DFT results

According to PET-OMat-S (machine-learned potential), BaAu2 in P6/mmm has a formation energy of -0.8 eV per atom. According to DFT (r2SCAN), c-boron monophosphide has a volume of 12 Å³ per atom. Experimentally, it has a volume of 11.77 Å³/atom (diffraction). According to PBE0, monoclinic TaVNb2O10 in No. 8 has a calculated band gap of 3.1 eV. According to DFT-PBEsol, tetragonal sodium indate in No. 99 (on the lattice of CuInO2) (remark: doubtful) has a density of states within about 0.2 eV of the Fermi level of 0.134 states/eV per atom. At the DFT (r2SCAN) level, tetragonal BaLu2MnF10 in No. 139 shows a magnetic moment of 0.4 μB per atom. According to DFT-PBEsol, rhombohedral ordered Ge0.3Si0.7 in No. 160 has a formation energy of 0.0 eV per atom. At the DFT-PBEsol level, orthorhombic InGaAlSb3 in No. 44 (+0.5% uniaxial strain along [001]) shows a lattice constant a of 4.427 Å, a lattice constant b of 4.434 Å, a lattice constant c of 18.79 Å, a density of 5.193 g/cm³, a mean distance to the nearest neighbour of 2.691 Å and a shortest distance from Ga to its first shell of neighbours of 2.665 Å. According to revPBE, cubic Hf3SiO8 in No. 215 has a volume of 11 Å³ per atom. At the LAK level, orthorhombic TiWSi4 in No. 38 shows a calculated band gap of 0.0 eV. At the PET-OMat-S (machine-learned potential) level, hexagonal NaLaPt10 in No. 191 shows a formation energy of -0.5 eV per atom. According to DFT-PBE, monoclinic Ga5AlP4As2 in No. 8 has a calculated smallest direct gap of 1.437 eV. According to PET-OMat-S (machine-learned potential), Pb2SSe in C2/m has a volume of 29 Å³ per atom. At the DFT (r2SCAN) level, NiAs-type chromium(II) telluride (+5.4% shear strain between [1-100] and [0001]) shows a density of states within about 0.2 eV of the Fermi level of 0.351 states/eV per atom, a spin polarisation near the Fermi level of 96.06 % and a largest spin moment on one atom of 3.841 μB. As measured, unstrained CrTe (NiAs type, P63/mmc) has an ordered moment of 2.45 μB (for Cr). According to MS2, half-Heusler ZrPtSn has a bulk modulus of 151 GPa. According to Tersoff (force field), 2H-SiC in P63mc (+1.6% biaxial strain in the (10-10) plane, other dimensions held) has an energy relative to the unstrained cell of 9.273 meV/atom and a mean in-plane stress, positive in tension of 9.160 GPa. At the DFT-PBE level, tetragonal K2Ca2AsP in No. 99 shows a calculated band gap of 1.5 eV.